First-principles data

When Sr$_{2}$InNbO$_{6}$ (space group P4/mmm) is calculated with DFT-LDA (remark: doubtful: the gap is so narrow that the bands may be crossed or inverted), the calculated band gap is 0.07 eV. We ran GGA-PBEsol on CsMgBi (space group P4/nmm) and found that its elastic Debye temperature is 141.0 K. When B2 CoAl (space group Pm-3m) (+2.25% uniaxial strain along [001], other dimensions held) is calculated with MEAM (force field), the lowest optical phonon at the zone centre (negative if imaginary) is 285.0 cm⁻¹. When Y$_{4}$PTe$_{3}$ (space group Pm$\bar{3}$m) is calculated with GGA-PBEsol, the bulk modulus is 75 GPa. We ran GGA-PBE on MnNiAl (space group P6$_{3}$/mmc) (+2% [1$\bar{1}$00] uniaxial strain, lateral dimensions fixed) and found that its net magnetic moment is 1.09 μB/atom. When WMoS$_{4}$ (space group P$\bar{6}$m2) (+1.5% [0001] uniaxial strain, lateral dimensions fixed) is calculated with GFN1-xTB (tight binding) (remark: doubtful: it relaxed to a cell whose proportions differ from the given one's by over 8%), the energy relative to the unstrained cell is 0.940 meV/atom and the uniaxial stress, positive in tension is 1.099 GPa. We ran r²SCAN on NbN (space group Fm-3m) (at 4.5 GPa) and found that its density of states within about 0.2 eV of the Fermi level is 0.493 states/eV per atom and its mean Fermi velocity is 8.229 10⁵ m/s. We ran PET-OMat-S (machine-learned potential) on Ag2Cu3NiSn2 (space group Pm) (remark: without LO-TO splitting) and found that its highest zone-center phonon frequency is 190 cm-1. When cubic perovskite lanthanum aluminate (+1.12% shear, axes [001] and [110]) is calculated with r²SCAN, the calculated smallest direct gap is 4.055 eV. In the lab, unstrained LaAlO3 (perovskite, R-3c) shows a band gap of 5.6 eV. When HfZr$_{2}$WN$_{4}$ (space group P3m1) (at p = 4.5 GPa) is calculated with PET-OMAD-S (machine-learned potential), the volume is 11.0 Å³/atom. We ran GGA-PBE on tin carbide (space group P6$_{3}$mc) and found that its calculated band gap is 0.68 eV. When MgZn$_{2}$O$_{3}$ (space group P6$_{3}$mc) is calculated with GGA-PBE, the volume is 12.3 Å³/atom. When Sr$_{2}$ScNbO$_{6}$ (space group Pmm2) is calculated with HSE, the calculated smallest direct gap is 2.812 eV. When CoNi$_{3}$Si$_{8}$ (space group C2/m) is calculated with GGA-PBE, the density of states within about 0.4 eV of the Fermi level is 0.220 states/eV per atom. When MgCo3Ge2O8 (space group P-3m1) is calculated with PBE+U, the lattice constant a is 6.056 Å and the lattice constant c is 5.048 Å. We ran GGA-PBEsol on ZrTiCo$_{2}$Si$_{4}$ (space group Pm) (biaxial ε$_{∥}$ = +1%, (100) plane) and found that its longest distance from Co to its first shell of neighbours is 2.600 Å and its strain normal to the (100) plane is -0.794 %. When NaFeSn$_{2}$O$_{6}$ (space group C2/c) (without spin polarization) is calculated with rSCAN (remark: doubtful: it includes the strain energy of another functional's geometry), the energy relative to the ferromagnetic start is 1448 meV per Fe atom. When zinc telluride (space group F$\bar{4}$3m) (biaxial ε$_{∥}$ = +2.4%, (001) plane) is calculated with r²SCAN, the hole mass (harmonic mean over directions) is 0.222 m_e, the energy relative to the unstrained cell is 6.667 meV/atom and the mean in-plane stress, positive in tension is 1.538 GPa. When unstrained ZnTe (zincblende, F-43m) is measured, the hole mass is 0.6 m_e. We ran GGA-PBEsol on InGa3As3Bi (space group Amm2) and found that its longest distance from Ga to its first shell of neighbours is 2.698 Å. When BaPbW$_{2}$O$_{8}$ (space group I$\bar{4}$) is calculated with GGA-PBE, the mean electron effective mass is 1.17 m_e. When HfZrMo4N6 (space group C2/m) is calculated with PET-OMat-S (machine-learned potential), the lowest optical phonon at the zone centre (negative if imaginary) is -189.7 cm⁻¹. When Ca3AsSb (space group Pmm2) (+2% biaxial strain in the (001) plane, other dimensions held) is calculated with RPBE (remark: doubtful), the mean electron effective mass is 0.31 m_e. We ran PET-OMat-S (machine-learned potential) on BaSrHf2O6 (space group Fm-3m) and found that its lowest optical phonon at the zone centre (negative if imaginary) is -110.3 cm⁻¹. We ran HSE on manganese(II) oxide (space group R$\bar{3}$m) and found that its calculated band gap is 2.89 eV. Experimentally, MnO (Fm-3m) has a band gap of 4.1 eV (powder, O K-edge x-ray emission and absorption).